DFT results

r²SCAN run on Y₂HfZrO₇ in Cm finished: conduction-band effective mass = 0.81 m_0
GGA-PBEsol run on Sc4AlN5 in R-3m finished: lattice parameter along the a axis = 3.113 Å, unit-cell edge length c = 37.96 Å, calculated density = 4.329 g cm⁻³, ⟨dNN⟩ = 2.188 Å, shortest N–X distance (X in the first shell) = 2.119 Å, largest N–ligand distance in the first coordination shell = 2.220 Å
PBE+U run on Gd₃Pt₂Ga₅Ge₄ in Immm finished: maximum local spin moment = 6.930 Bohr magnetons
GGA-PBEsol run on Ni₃Ag₃Sn₂ in Pm (remark: doubtful: it includes the strain energy of another functional's geometry) finished: formation enthalpy = 0.01 eV/atom
GGA-PBEsol run on ScGeSe2I in I-4m2 finished: lattice parameter along the a axis = 4.214 Å, unit-cell edge length c = 16.53 Å, calculated density = 4.552 g cm⁻³, ⟨dNN⟩ = 2.665 Å, shortest Se–X distance (X in the first shell) = 2.550 Å, largest Se–ligand distance in the first coordination shell = 2.696 Å
BLYP run on SiC in Pm finished: electronic density of states near the Fermi level (within about 0.2 eV) = 0.230 states/eV per atom
r²SCAN run on NaTiO₂ in R3m finished: calculated density = 4.037 g cm⁻³, ⟨dNN⟩ = 2.128 Å, lattice parameter along the a axis = 2.953 Å, unit-cell edge length c = 16.80 Å, mean Na-site bond distance (CN = 6) = 2.367 Å
PBEsol+D3 run on InSbSe₃ in R3m, biaxial ε∥ = +0.75%, (0001) plane finished: calculated min. direct gap = 0.613 eV; vs measured: unstrained InSbSe3 (Pnma): band gap = 0.92 eV (optical measurement)